Computed values

[r²SCAN+rVV10] Cu₃Rb₃As₂ (space group R3̄m): magnetization M = 0.00 Bohr magnetons per atom
[HSE06] Ba₃SiO (space group R3̄c): theoretical E_gap = 0.45 eV; vs measured: Ba3SiO (orthorhombic inverse perovskite, Pnma): band gap = 0.62 eV (ceramic, 300 K, diffuse reflectance)